When Sr$_{3}$AsClBr$_{2}$ [P4/mmm, #123] is calculated with DD-RSH-CAM, the computed maximum gap around the Fermi energy is 2.849 eV and the computed energy of the lowest unoccupied state relative to the highest occupied state is 2.849 eV. We ran DD-RSH-CAM on rhombohedral lanthanum gallate and found that its computed maximum gap around the Fermi energy is 6.793 eV and its computed energy of the lowest unoccupied state relative to the highest occupied state is 6.793 eV. Experimentally, LaGaO3 (Pnma) has a band gap of 4.4 eV. When Mo$_{2}$VReTe$_{8}$ [Imm2, #44] is calculated with rVV10, the computed maximum gap around the Fermi energy is 0.409 eV and the computed energy of the lowest unoccupied state relative to the highest occupied state is 0.409 eV. We ran r2SCAN+rVV10 on Al substituting for Zn (site 2 of 3) in Cd3HgZn3Te7 [Cm] (1 in 9) and found that its computed maximum gap around the Fermi energy is 0.979 eV and its computed energy of the lowest unoccupied state relative to the highest occupied state is 0.000 eV.